Formula & Space group & System & Functional & Remark & Result & experiment \\
\hline
Zr4Ta2C5 & C2/m & - & DFT-r2SCAN & - & elongation ratio of the Wulff shape 1.04; Wulff shape flatness 1; surface area fraction of the dominant form on the equilibrium crystal shape 65.5 %; mean surface energy of the equilibrium morphology 1.96 J m-2; energy of formation for a particle 5 nanometres in size -0.681 eV per atom; sphericity of the Wulff shape 0.82 & - \\
half-Heusler IrZrAs & - & - & DFT-HSE06 & - & calculated minimum direct band gap 1.06 eV; calculated E$_{g}$ (with SOC) 0.87 eV & - \\
half-Heusler TbNiSb & F-43m & - & DFT-r2SCAN & - & bulk elastic modulus 99 GPa & - \\
Zr$_{3}$Te$_{2}$ & #139 & - & rev-vdW-DF2 & - & average volume per atom 25 Å³/atom & - \\
olivine cadmium orthogermanate & - & - & DFT-HSE06 & - & calculated minimum direct band gap 2.81 eV; calculated E$_{g}$ (with SOC) 2.81 eV & band gap = 3.15 eV (powder, photoelectrolysis spectra) \\
NiAs$_{2}$O$_{6}$ & #162 & - & DFT-r2SCAN & - & bulk elastic modulus 177 GPa & - \\
Al$_{2}$ZnGeN$_{4}$ & #121 & - & DFT-HSE06 & - & calculated electronic band gap 4.2 eV & - \\
double perovskite TaLa$_{2}$LiO$_{6}$ & - & - & DFT-r2SCAN & - & bulk elastic modulus 103 GPa & - \\
V$_{8}$N & #136 & - & r2SCAN+rVV10 & - & calculated electronic band gap 0.0 eV & - \\
Sr2MgWO6 & I4/m & (100) surface & DFT-r2SCAN & - & surface energy σ 1.2 J m-2 & - \\
Ba(PF6)2 & P-4m2 & - & an estimate of Ce³⁺'s light (r2SCAN+U ΔSCF and a learned potential's force constants) & - & estimated Ce³⁺ Stokes shift 0.33 eV; estimated FWHM of each of the two Ce³⁺ emission bands at 300 K 221 meV & - \\
SmCuAl3 & I4mm & (100) facet & DFT-r2SCAN & - & WF 4.2 eV & - \\
Dy$_{4}$Te$_{3}$S$_{4}$ & #12 & - & DFT-r2SCAN & - & formation energy per atom -2.0 eV per atom & - \\
MgCl4 & R-3m & - & a hybrid's calculation of manganese's light (HSE06 ΔSCF on r2SCAN+U's structure, scaled to measurement) & - & emission energy E$_{em}$ of Mn²⁺ 1.897 eV & - \\
Ga$_{2}$AgAsSe$_{2}$ & #119 & Ag vacancy & the study of a defect in DD-RSH-CAM (with r2SCAN+rVV10's lattice and size correction) & - & acceptor charge transition level (CTL) of the defect above E$_{V}$ in DD-RSH-CAM 0.03 eV; deepest defect level from the nearest band edge (DD-RSH-CAM) 0.03 eV & - \\
Sr$_{8}$Sb$_{5}$Cl & #82 & - & G0W0@r2SCAN (with r2SCAN's spin-orbit coupling added) & - & calculated lowest direct energy gap at the G0W0 level including spin–orbit interaction 1.73 eV; calculated ΔE$_{g}$ (direct minus fundamental, SOC-corrected G0W0) 0.00 eV & - \\
MgMo$_{2}$O$_{7}$ (magnesium dimolybdate) & #14 & - & DFT-r2SCAN & - & magnetization M 0.0 μ_B/atom & - \\
Gd2In & P63/mmc & - & DFT-r2SCAN & - & formation energy per atom -0.5 eV per atom & - \\
SnTiO$_{4}$ & #65 & - & derived from HSE06, and from the study of self-trapping (r2SCAN, with the carrier's self-interaction removed), with any spin-orbit correction & - & calculated bandgap with any SOC correction, minus the depth of the electron polaron level 2.41 eV & - \\
InAg$_{6}$Sr$_{2}$ & #164 & - & DFT-r2SCAN & - & calculated electronic band gap 0.0 eV & - \\
Pr3HoO6 & Ia-3 & Ca on Pr's site & r2SCAN, against HSE06's band edges & 4f levels left out & acceptor charge transition level referenced to the VBM 1.02 eV; deepest defect level measured from the nearest band edge 1.02 eV & - \\
(100) AlPt$_{2}$Ba surface & #59 & - & the study of adsorption in the RPA (on RPBE's orbitals and structures) & - & ΔE$_{RPA}$(top − best non-top site) for CO 0.08 eV & - \\
Ga$_{4}$HgRh$_{5}$ & #123 & - & DFT-r2SCAN & - & G 76 GPa; Young modulus 202 GPa & - \\
WCl$_{2}$ (tungsten(II) chloride) & #64 & (311) facet & DFT-r2SCAN & - & surface energy σ 0.1 J m-2 & - \\